DFT results

At the DFT (PBEsol) level, MgZn2Se2Te in #156 shows an elastic Debye temperature of 231.8 K.
According to MACE-MPA-0 (machine-learned potential), W2RuAl5 in #123 has a volume of 14.8 Å³/atom.
According to PET-OMat-S (machine-learned potential), 2H-LiNbS2 in #194 (at 6 GPa) has a mean lattice thermal conductivity at 300 K of 15.52 W/(m K), a lattice thermal conductivity across the c axis at 300 K of 19.76 W/(m K), a lattice thermal conductivity along the c axis at 300 K of 7.045 W/(m K) and a mean lattice thermal conductivity at 300 K with a single isotope of each element of 15.84 W/(m K).
According to PET-OMAD-S (machine-learned potential), MgAg2Al in Fm-3m (remark: without LO-TO splitting) has a highest zone-center phonon of 247 cm-1.
At the DFT (PBEsol) level, Zr2CN in #164 shows a resistivity from phonons at 300 K (in the basal plane) of 36.84 μΩ cm, a resistivity from phonons at 300 K (along c) of 18.58 μΩ cm, an electron-phonon coupling constant λ of 0.528 and an electrons' mean free path at 300 K of 5.696 nm.
At the DFT-LDA level, rock-salt ZrC in Fm-3m (-1.5% biaxial strain in the (001) plane) shows a volume of 12.1 Å³/atom. In the lab, unstrained ZrC (Fm-3m) shows a volume of 12.98 Å³/atom (298 K, diffraction).
According to DFT (PBEsol), half-Heusler ScNiSb (at 10 GPa) has a lattice constant a of 5.889 Å, a density of 7.330 g/cm³, a mean distance to the nearest neighbour of 2.550 Å, a shortest distance from Ni to its first shell of neighbours of 2.550 Å, a longest distance from Ni to its first shell of neighbours of 2.550 Å and a change in volume of -7.116 %. When ScNiSb (MgAgAs type (half-Heusler), F-43m) at ambient pressure is measured, a = 6.065 Å.
At the PET-OMat-S (machine-learned potential) level, Li5Zr2 in #166 shows a volume of 19.3 Å³/atom.
According to LDA (VWN), ordered Ga0.5Al0.5P in #156 has a hole mass (harmonic mean over directions) of 0.311 m_e.
According to MACE-MPA-0 (machine-learned potential), D022 vanadium trialuminide (+1% biaxial strain in the (001) plane) has a volume of 14.5 Å³/atom.
At the DFT (PBEsol) level, cassiterite (stannic oxide) (+4.5% biaxial strain in the (001) plane) shows a lattice constant a of 4.988 Å, a lattice constant c of 3.132 Å, a density of 6.424 g/cm³, a mean distance to the nearest neighbour of 2.072 Å, a shortest distance from Sn to its first shell of neighbours of 2.072 Å and a longest distance from Sn to its first shell of neighbours of 2.171 Å. In experiments on unstrained SnO2 (rutile type, P42/mnm), a = 4.72, c = 3.16 Å. In experiments on unstrained SnO2 (tetragonal, P42/mnm), the density is 6950 kg/m³ (293 K).
According to DFT (PBEsol), HfWVC2 in R3m has a density of states within about 0.2 eV of the Fermi level of 0.318 states/eV per atom, a shear modulus (Hill average) of 155.2 GPa, a Young's modulus (Hill average) of 386.6 GPa, an elastic constant C11 of 465.0 GPa, an elastic constant C12 of 110.5 GPa and an elastic constant C13 of 163.3 GPa.
At the DFT-LDA level, BGaP2 in #115 shows a volume of 15.1 Å³/atom.
According to HSE06@PBE, ordered Mg0.5Zn0.5O in #123 (-1.2% biaxial strain in the (001) plane) has a calculated band gap of 3.66 eV. In experiments on Mg0.5Zn0.5O (alloy), the band gap is 4.5 eV (film).
At the EAM (force field) level, D022 titanium trialuminide (+1.5% biaxial strain in the (001) plane) (remark: doubtful: it relaxed to a cell whose proportions differ from the given one's by over 8%) shows an energy relative to the unstrained cell of 3.320 meV/atom and a mean in-plane stress, positive in tension of 2.036 GPa.
According to AM05, C15 ZrW2 has a calculated band gap of 0.00 eV. In experiments on it, the band gap is 0 eV (a metal, no gap).
At the r2SCAN meta-GGA level, NbRh in #123 shows a volume of 15.6 Å³/atom. In experiments on it, the volume is 15.38 Å³/atom (diffraction).
According to HSE06@PBE, GaAl2N3 in #119 has a calculated smallest direct gap of 4.574 eV. When GaAl2N3 (alloy, P63mc) is measured, the band gap is 4.87 eV (film, optical transmittance and reflectance).
According to TPSS, B3 aluminium phosphide (+3% biaxial strain in the (001) plane, other dimensions held) has a calculated smallest direct gap of 2.912 eV. Experimentally, unstrained AlP (zincblende, F-43m) has a smallest direct gap of 3.62 eV (300 K, excitonic gap, photoluminescence).
According to DFT-LDA, delta-TiH2 in Fm-3m (-4.5% biaxial strain in the (001) plane) has a resistivity times mean free path, ρλ (in the basal plane) of 16.02 10⁻¹⁶ Ω m², a resistivity times mean free path, ρλ (along c) of 22.70 10⁻¹⁶ Ω m², an energy relative to the unstrained cell of 1.858 meV/atom and a mean in-plane stress, positive in tension of -4.050 GPa.
According to WC, SrPb3Te4 in #221 has an electron effective mass of 0.13 m_e.
At the PBE+D3 level, rock-salt BaS in Fm-3m shows a mean electronic relative permittivity of 4.805, a long-wavelength refractive index (mean over directions) of 2.192 and a birefringence (extraordinary less ordinary index) of 0.000. Measurements on BaS (Fm-3m) find an electronic permittivity of 4.64 (rock-salt) and a refractive index of 2.155 (at 589 nm, 298 K).
At the PET-OMAD-S (machine-learned potential) level, LiBaSb in P63/mmc shows an elastic constant C44 of 25.50 GPa, a Poisson's ratio (Hill average) of 0.197, a longitudinal speed of sound in a polycrystal of 3.599 km/s, a transverse speed of sound in a polycrystal of 2.211 km/s and an elastic Debye temperature of 231.9 K.
According to PET-OMat-S (machine-learned potential), TaNbMoP3 in #156 has a volume of 15.5 Å³/atom.
At the DFT (PBEsol) level, LaAlSi in P-6m2 (on the lattice of SrAlSi) shows a resistivity times mean free path, ρλ (along c) of 42.10 10⁻¹⁶ Ω m².
At the PET-MAD-S 1.6 (machine-learned potential) level, HfWSi in #156 shows a lowest optical phonon at the zone centre (negative if imaginary) of 110.3 cm⁻¹.
At the DFT (PBEsol) level, BaAlGeH in #156 (at 4 GPa) shows a bulk modulus of 67 GPa.
At the r2SCAN meta-GGA level, rock-salt lanthanum phosphide (+1.5% uniaxial strain along [001]) shows a density of 4.989 g/cm³, a mean distance to the nearest neighbour of 3.029 Å, a shortest distance from P to its first shell of neighbours of 3.029 Å, a longest distance from P to its first shell of neighbours of 3.081 Å and a mean transverse strain of -0.222 %. As measured, unstrained LaP (Fm-3m) has a density of 5.22 g/cm³.
According to DFT (PBEsol), beta-brass (CuZn) in #221 (at 8 GPa) has a resistivity at 300 K of 3.5 μΩ cm. When CuZn (β, Pm-3m) at ambient pressure is measured, the resistivity is 4 μΩ cm (298 K, ordered, approximate, read from composition curve).
At the PBE+D3(BJ) level, B2 MgAg in #221 (+1.5% biaxial strain in the (001) plane) (remark: doubtful: the k-mesh, or the interpolation on it, may be too coarse) shows a volume of 17.6 Å³/atom. In experiments on unstrained MgAg (Pm-3m), the volume is 16.85 Å³/atom (diffraction).
At the DFT (PBEsol) level, Ru2RhNi in #156 shows a formation energy of 0.05 eV/atom.
At the DFT (PBE) level, Au (gold) in #225 shows a density of states within about 0.2 eV of the Fermi level of 0.292 states/eV per atom and a mean Fermi velocity of 13.30 10⁵ m/s.